DFT results

Ti2CGe [P63/mmc], on the lattice of Ti2CS / GGA-PBEsol / electron-phonon resistivity at 300 K: 32.7 μΩ-cm [experimental value: unstrained Ti2CGe (211 MAX phase, P63/mmc): resistivity 30 μΩ cm (300 K)]
rock salt hafnium nitride [No. 225], at 10 GPa / GGA-PBEsol / electron-phonon resistivity at 300 K: 9.7 μΩ-cm [experimental value: HfN (NaCl type, Fm-3m) at ambient pressure: resistivity 32 μΩ cm]
MoTiN2 [P-6m2], on the lattice of HfTiN2 / r²SCAN (remark: doubtful) / electron-phonon resistivity at 300 K: 101.6 μΩ-cm
fluorite-type AuGa2, -1.5% [001] uniaxial strain / GGA-PBEsol / electron-phonon resistivity at 300 K: 9.5 μΩ-cm [experimental value: unstrained AuGa2 (Fm-3m): resistivity 12.9 μΩ cm (293 K, quoted from Jan and Pearson)]
L12 TiRh3 / GGA-PBEsol / electron-phonon resistivity at 300 K: 11.7 μΩ-cm
vanadium monoboride (VB) [No. 63], in the MoB lattice / GGA-PBEsol / electron-phonon resistivity at 300 K: 16.1 μΩ-cm [experimental value: unstrained VB (CrB type, Cmcm): resistivity 35 μΩ cm]
rock-salt ScSe [Fm-3m] / r²SCAN (remark: doubtful) / electron-phonon resistivity at 300 K: 86.5 μΩ-cm
C54-titanium disilicide, +1.5% [010] uniaxial strain / GGA-PBEsol / electron-phonon resistivity at 300 K: 11.6 μΩ-cm [experimental value: unstrained TiSi2 (Fddd): resistivity 16.9 μΩ cm (293 K)]
CuAl2-type AgIn2, at 1 GPa / GGA-PBEsol / electron-phonon resistivity at 300 K: 9.6 μΩ-cm
B2 ScCu [No. 221] / GGA-PBEsol / electron-phonon resistivity at 300 K: 21.4 μΩ-cm
HfTaNb2C4 [No. 119] / GGA-PBEsol / electron-phonon resistivity at 300 K: 21.3 μΩ-cm
W2AgPt [No. 25], in the W2IrPt lattice / GGA-PBEsol / electron-phonon resistivity at 300 K: 19.7 μΩ-cm
CsCl-type PdCa / GGA-PBEsol (remark: doubtful) / electron-phonon resistivity at 300 K: 7.4 μΩ-cm
hexagonal tantalum diboride / GGA-PBEsol / electron-phonon resistivity at 300 K: 9.5 μΩ-cm [experimental value: resistivity 14 μΩ cm (295 K, handbook value)]
titanium nitride (TiN), +1% equibiaxial strain in (110), other strain components zero / GGA-PBEsol / electron-phonon resistivity at 300 K: 15.8 μΩ-cm [experimental value: unstrained TiN (Fm-3m): resistivity 21.7 μΩ cm (bulk)]
rock-salt ScS [Fm-3m], +1% biaxial strain in the (111) plane / r²SCAN / electron-phonon resistivity at 300 K: 38.3 μΩ-cm [experimental value: unstrained ScS (Fm-3m): resistivity 20 μΩ cm (300 K)]